Task: estimate the HSE06 result for the (110) face of VSnO4 (space group I41md) (film thickness 6.9 Å) (remark: doubtful).
Answer: computed bandgap energy 0.9 eV

Task: estimate the r²SCAN+rVV10 result for Rh7Co2 (space group P-31m) (remark: not the ground state).
Answer: computed bandgap energy 0.0 eV

Task: estimate the PBEsol result for the (010) face of Ga2PSb (space group C2/m) (film thickness 3.7 Å).
Answer: computed bandgap energy 0.0 eV

Q: What does HSE06 give for the (110) face of Mg8Pt2Bi3 (space group Cmmm) (film thickness 15.3 Å)?
A: The computed bandgap energy is 0.0 eV.

Q: What does HISS give for the (11-20) face of magnesium oxide (space group P63mc) (film thickness 8.1 Å)?
A: The computed bandgap energy is 5.3 eV.
As measured, bulk MgO (rocksalt, Fm-3m) has a band gap of 7.77 eV (300 K).

Task: estimate the MS1 result for the (010) face of Mg3WO6 (space group P21/c) (film thickness 10.6 Å).
Answer: computed bandgap energy 3.1 eV

Task: estimate the MN15 result for Mg3SnSTe3 (space group Cm).
Answer: computed bandgap energy 2.1 eV

Task: estimate the HSE06 result for YAgSe2 (space group P-421m).
Answer: computed bandgap energy 1.9 eV

Task: estimate the PBEsol result for the (001) face of Bi3Te2Se2 (space group C2/m) (film thickness 14.8 Å).
Answer: computed bandgap energy 0.0 eV

Q: What does HSE06 give for a (001) surface slab of Pt2Cu (approximately 11 Å thick, with Al on the outermost Pt sites)?
A: The computed bandgap energy is 0.0 eV.

Task: estimate the HSE12s result for the (001) face of orthorhombic strontium stannate (space group Pnma) (film thickness 8.6 Å).
Answer: computed bandgap energy 3.2 eV
In experiments on bulk SrSnO3 (perovskite, Pnma), the optical gap is 4.06 eV.

Task: estimate the PBEsol+DMFT result for V8SeS3 (space group I4mm).
Answer: computed bandgap energy 0.0 eV

Task: estimate the PBEsol+SOC result for the (100) face of ZrCoSi3 (space group Cmmm) (film thickness 3.8 Å).
Answer: computed bandgap energy 0.0 eV

Q: What does GW (G₀W₀@PBEsol) give for the (010) surface of MgBe2S3 (space group Cc) (10.9 Å film)?
A: The computed bandgap energy is 5.0 eV.

Q: What does HSE06 give for the (010) surface of Ba2GeNAs (space group P21/m) (4.2 Å film)?
A: The computed bandgap energy is 1.2 eV.

Q: What does HSE06 give for Sc6AlGaO (space group F-43m)?
A: The computed bandgap energy is 0.0 eV.

Task: estimate the r²SCAN result for Sc6CN2 (space group C2/m).
Answer: computed bandgap energy 0.0 eV

Task: estimate the HSE06 result for CoPt2Rh12 (space group I4/m).
Answer: computed bandgap energy 0.0 eV

Q: What does TASK give for the (110) face of CdSiSb2 (space group I-42d) (film thickness 4.5 Å)?
A: The computed bandgap energy is 1.0 eV.

Q: What does HISS+SOC give for the (11-20) face of PtCu2Al2 (space group P3m1) (film thickness 4.1 Å)?
A: The computed bandgap energy is 0.0 eV.

Q: What does HSE12 give for a (110) surface slab of Mg4ZnGa (thickness t ≈ 12 Å)?
A: The computed bandgap energy is 0.0 eV.

Q: What does LDA give for silver gallium telluride (space group I-42d)?
A: The computed bandgap energy is 0.2 eV.
Measurements on AgGaTe2 (I-42d) find a band gap of 1.32 eV.

Task: estimate the HSE06 result for the (010) surface of Cs2PbZn2S4 (space group C2/m) (6.1 Å film).
Answer: computed bandgap energy 2.6 eV

Task: estimate the HISS result for NaSr3Sb2H (space group Immm).
Answer: computed bandgap energy 1.7 eV

Task: estimate the HSE06 result for Ca2RuCuZn6 (space group C2/m).
Answer: computed bandgap energy 0.0 eV

Task: estimate the HSE06 result for the (11-20) face of MgPbSe2 (space group R3m) (film thickness 12.0 Å).
Answer: computed bandgap energy 2.2 eV

Task: estimate the PBEsol+DMFT result for the (110) face of Zr2Co2Sn (space group Cmmm) (film thickness 3.7 Å).
Answer: computed bandgap energy 0.0 eV

Q: What does rev-vdW-DF2 give for HfZrSn6S16 (space group Cm)?
A: The computed bandgap energy is 1.0 eV.

Task: estimate the r²SCAN result for the (110) face of GaSn2Bi (space group I-42d) (film thickness 9.1 Å).
Answer: computed bandgap energy 0.0 eV

Task: estimate the LDA result for the (11-20) surface of SrMg2F6 (space group P-31m) (7.9 Å film).
Answer: computed bandgap energy 6.1 eV

Q: What does LDA give for a (110) surface slab of Ni2CuSb (approximately 10 Å thick, with Au on the outermost Cu sites)?
A: The computed bandgap energy is 0.0 eV.

Q: What does HSEsol give for the (010) face of Ba3Ga2Ge2 (space group Immm) (film thickness 12.4 Å)?
A: The computed bandgap energy is 0.0 eV.